Crystal; Space group; System; Functional; Remark; Highest Γ-point phonon frequency [1/cm]; experimental value
Ta2O5 (ditantalum pentoxide); Pmmn; -; DFT-r2SCAN; without LO-TO splitting; 1005; -
wurtzite boron monophosphide; -; -; DFT-r2SCAN; without LO-TO splitting; 817; BP (zinc blende, F-43m): highest zone-centre phonon = 794 cm⁻¹ (300 K, Raman scattering)
calcium zinc gallium silicide (CaZn2GaSi); I-4m2; -; DFT-PBEsol; without LO-TO splitting; 244; -
MgCd3S3Te; Pmn21; on the lattice of MgHg3S3Te; MACE-MPA-0 (machine-learned potential); without LO-TO splitting; 281; -
strontium tin fluoride (Sr2SnF8); C2/m; -; DFT-r2SCAN; without LO-TO splitting; 614; -
lanthanum oxide (La4O); Pm-3m; -; DFT-PBEsol; without LO-TO splitting; 285; -
AgPdH3; P63/mmc; -; DFT (LDA); without LO-TO splitting; 1423; -
Cu2HgGeTeSSe2; P1; -; DFT-r2SCAN; without LO-TO splitting; 324; -
SiGe; P-6m2; -; DFT-PBEsol; without LO-TO splitting; 459; Si0.5Ge0.5 (diamond-type random alloy, Fd-3m): highest zone-centre phonon = 490 cm⁻¹ (film, 300 K, Raman scattering)
TaN; P-62m; -; optB88-vdW; without LO-TO splitting; 680; -
TeOH2; Pca2_1; -; rVV10; without LO-TO splitting; 1794; -
intermetallic Rh3Cu6InSn2; C2/m; shear strain of +3% between the [010] and [100] directions; DFT-r2SCAN; without LO-TO splitting; 235; -